Calculated properties

## Cu6PbGa in Pmm2, No. 25
SevenNet-l3i5 (machine-learned potential) results
incompressibility: 96 GPa

## TiSiC2 in P-4m2, No. 115
r2SCAN+rVV10 results
incompressibility: 195 GPa

## LiPd2Sn in Fm-3m, No. 225
BLYP results
incompressibility: 88 GPa

## ordered RuGe0.25Si0.75 in Pm, No. 6
SevenNet-l3i5 (machine-learned potential) results
incompressibility: 205 GPa

## cubic CaTiO3
PET-MAD-S 1.6 (machine-learned potential) results
incompressibility: 188 GPa
measured: CaTiO3 (orthorhombic perovskite, Pnma): bulk modulus 181 GPa (300 K, high-pressure XRD equation of state)

## rock-salt HfC in Fm-3m
PET-MAD-S 1.6 (machine-learned potential) results
incompressibility: 220 GPa
measured: bulk modulus 241 GPa (298 K)

## Ga4AlP5 in I-4m2
PET-MAD-S 1.6 (machine-learned potential) results
incompressibility: 79 GPa

## Li3Co2TaO6 in C2/m, No. 12
MACE-MPA-0 (machine-learned potential) results
incompressibility: 105 GPa

## Ca3SiSe in Imma, No. 74
r2SCAN results
incompressibility: 35 GPa

## Fe2CoNi in P2/m
EAM (force field) results
incompressibility: 160 GPa

## AuCuSn2 in P-3m1
PET-OMAD-S (machine-learned potential) results
incompressibility: 85 GPa

## ZrPN3 in Amm2, No. 38
PBEsol results
incompressibility: 170 GPa

## B2 PtAl in Pm-3m, No. 221
r2SCAN results
incompressibility: 206 GPa

## Ga8P3As3Sb2 in Pm, No. 6
GFN1-xTB (tight binding) results
incompressibility: 61 GPa

## LiY2ZnIn2 in P-6m2, No. 187
PET-OMat-S (machine-learned potential) results
incompressibility: 52 GPa

## rock-salt VN in Fm-3m
WC results
incompressibility: 339 GPa
measured: VN (Fm-3m): bulk modulus 267.7 GPa (film, from elastic constants measured by line-focus acoustic microscopy)

## Y2Ga3AlN6 in Cm, No. 8
PET-OMAD-S (machine-learned potential) results
incompressibility: 152 GPa

## CdHgSTe in R3m, No. 160
PBE results
incompressibility: 39 GPa

## B1 SnC
PBEsol results
incompressibility: 147 GPa

## Ti2Zn in I4/mmm, No. 139, using the Hf2Zn cell parameters
PET-MAD-S 1.6 (machine-learned potential) results
incompressibility: 56 GPa

## Cs2PbSnI6 in P4/m
PET-OMat-S (machine-learned potential) results
incompressibility: 15 GPa

## GeTi2O6 in C222
rigid-ion Morse (force field) results
incompressibility: 98 GPa

## rock salt TiN in Fm-3m, No. 225
GFN1-xTB (tight binding) results
incompressibility: 237 GPa
measured: bulk modulus 325 GPa (cubic)

## Ru2PtNi9 in P4/mmm, No. 123
PET-OMat-S (machine-learned potential) results
incompressibility: 204 GPa

## stannite-type Ag2ZnGeS4
SevenNet-0 (machine-learned potential) results
incompressibility: 53 GPa

## ordered Sn0.75Si0.25C in P-43m, No. 215
PET-OMAD-S (machine-learned potential) results
incompressibility: 148 GPa

## NbSi5C5Sn in Pm, No. 6
SevenNet-l3i5 (machine-learned potential) results
incompressibility: 112 GPa

## Ca2MgPbGe2 in P-4m2, No. 115
PBE results
incompressibility: 36 GPa

## Ti2WAl9 in P4/mmm, No. 123
EAM (force field) results
incompressibility: 76 GPa

## ordered Sn0.25Si0.25Ge0.5 in Pmm2, No. 25
LDA results
incompressibility: 68 GPa

## Ga4P2AsSb in Pm, No. 6
r2SCAN results
incompressibility: 72 GPa

## LaScAl2O6 in Fm-3m, No. 225
PBEsol results
incompressibility: 212 GPa